Ag2TaNbO6 in Amm2 by PBEsol (remark: without LO-TO splitting) => highest phonon wavenumber at q = 0 (without LO–TO splitting) 842 cm^-1
LiCu$_2$ in P$\bar{3}$m1, #164, lattice fixed to that of LiAg$_2$ by r²SCAN => lowest optical phonon frequency at Γ (imaginary shown as negative) 88.88 cm^-1
MnFeCo$_3$Pt$_3$ in P4mm, #99 by PET-OMat-S (machine-learned potential) (remark: without LO-TO splitting) => highest phonon wavenumber at q = 0 (without LO–TO splitting) 252 cm^-1
osbornite (TiN) by PBE+rVV10L (remark: without LO-TO splitting) => highest phonon wavenumber at q = 0 (without LO–TO splitting) 517 cm^-1
Ga$_4$NPAs$_2$ in P$\bar{4}$2m, #111 by PBEsol => formation energy from the elements -0.22 eV per atom
h-BN in P6$_3$/mmc, #194, biaxial ε$_∥$ = -3%, (0001) plane by HSE06@PBE => calculated direct band gap 5.096 eV; vs measured: BN (hexagonal (h-BN), P63/mmc): smallest direct gap = 6.4 eV (film, 300 K, photocurrent spectroscopy)
In2Ga3PSb4 in R3m, -1% biaxial strain in the (10-10) plane by WC => calculated bandgap energy 0.00 eV
hexagonal close-packed Al by LDA => bulk modulus B 77 GPa; vs measured: Al (Fm-3m): bulk modulus = 75 GPa (pure, soft)
HMnO$_2$ in I4/m, #87 by r²SCAN => magnetic moment per atom 1.00 μ_B/atom
ZrSi6C7 in R3m by PBE => D$_{calc}$ 3.614 g/cm³, mean nearest-neighbour (NN) spacing 1.919 Å, a-axis lattice constant 3.150 Å, unit-cell parameter c 55.16 Å, Zr-site bond length averaged over the 4 nearest neighbours 2.132 Å
pilsenite (Bi$_4$Te$_3$) in R$\bar{3}$m, #166 by PBE => a-axis lattice constant 4.509 Å, unit-cell parameter c 42.93 Å, D$_{calc}$ 8.032 g/cm³, mean nearest-neighbour (NN) spacing 3.130 Å, minimum distance from Te to its nearest neighbors 3.111 Å, longest Te–neighbour distance in the first coordination sphere 3.291 Å; vs measured: a = 4.43, c = 41.87 Å (laitakarite type), density = 8.45 g/cm³ (pilsenite)
Tb2PrCo2Ge3 in Cmcm, no. 63 by PBE => formation energy from the elements -0.66 eV per atom